First-principles data

ordered AlP₀.₅As₀.₅ (space group R3m) was studied in GW (G₀W₀@PBE), where its theoretical minimum vertical band gap equals 2.987 eV.

Within GLLB-SC, CaMgNH (space group I4₁md) (-1.5% biaxial strain in the (100) plane) is found to have a theoretical minimum vertical band gap of 3.748 eV.

ordered Mg₀.₅Zn₀.₅Se (space group P6₃mc) (+2.4% biaxial strain in the (0001) plane) was studied in LDA, where its theoretical minimum vertical band gap equals 1.314 eV.

ordered Ba₀.₅Sr₀.₅PtO₃ (space group P6̄m2) (at 2.5 GPa) was studied in PBEsol, where its theoretical minimum vertical band gap equals 1.943 eV.

SrHfO3 (space group R3m) was studied in GW (G₀W₀@PBE), where its theoretical minimum vertical band gap equals 5.852 eV. Experimentally, SrHfO3 (Pnma) has a band gap of 6.1 eV (film, spectroscopic ellipsometry).

ordered W₀.₅Mo₀.₅S₀.₇₅Se₁.₂₅ (space group P3m1) (at 8 GPa) was studied in HSE06@PBE, where its theoretical minimum vertical band gap equals 2.101 eV.

GeSi3 (space group P-4m2) was studied in GW (G₀W₀@PBE), where its theoretical minimum vertical band gap equals 1.137 eV.

Sn3Si5 (space group P-43m) was studied in PBE, where its theoretical minimum vertical band gap equals 0.613 eV.